Experiment gives unstrained SnO2 (rutile, P42/mnm) a band gap of 3.5 eV. HSE06@PBE gives tetragonal rutile stannic oxide (+2% strain along [001], no Poisson relaxation) a calculated minimum direct energy gap of 2.427 eV. GW (G0W0@PBE) predicts that ordered Ga0.75Al0.25P in Amm2, no. 38 (+1.5% (001) biaxial strain) has a calculated minimum direct energy gap of 1.955 eV. As measured, ZrO2 (monoclinic, P21/c) has a smallest direct gap of 5.3 eV (electron energy loss spectroscopy). PBE+SOC predicts that anatase-type ZrO2 in I41/amd has a calculated minimum direct energy gap of 3.995 eV. HSE06@PBE gives ZrGeO4 (zirconium germanate) in Pmn21, no. 31 (+3% equibiaxial strain in (100), other strain components zero) a calculated minimum direct energy gap of 3.275 eV. HSE06@PBE predicts that W4S3Se5 in P3m1 (+1% biaxial strain in the (0001) plane) has a calculated minimum direct energy gap of 1.265 eV. In the lab, unstrained Ga2S3 (Cc) shows a band gap of 3.2 eV. GGA-PBE predicts that Ga2S3 (gallium sesquisulfide) in R-3c, no. 167 (+2.4% (0001) biaxial strain) (remark: doubtful: the gap is so narrow that the bands may be crossed or inverted) has a calculated minimum direct energy gap of 0.269 eV. PBE0@PBE gives Pb2LaNbO6 in Pmm2, no. 25 (ε_[001] = -2%, uniaxial) a calculated minimum direct energy gap of 3.841 eV. HSE06 gives Li4ZrTiSi2O10 in P4mm, no. 99 (+2.4% (001) biaxial strain) a calculated minimum direct energy gap of 5.112 eV. GW (G0W0@PBE) predicts that PbSn3O4 in Cm, no. 8 has a calculated minimum direct energy gap of 1.862 eV. LAK gives ordered Sn0.5Si0.5O2 in P2, no. 3 (ε_[010] = -3%, uniaxial) a calculated minimum direct energy gap of 2.918 eV. PBE0 gives ordered AlP0.5As0.5 in R3m, no. 160 (+1.2% (0001) biaxial strain) a calculated minimum direct energy gap of 3.518 eV. Experiment gives TiO2 (anatase, I41/amd) a smallest direct gap of 3.5 eV. GGA-PBE predicts that TiO2 in Pnma has a calculated minimum direct energy gap of 3.331 eV.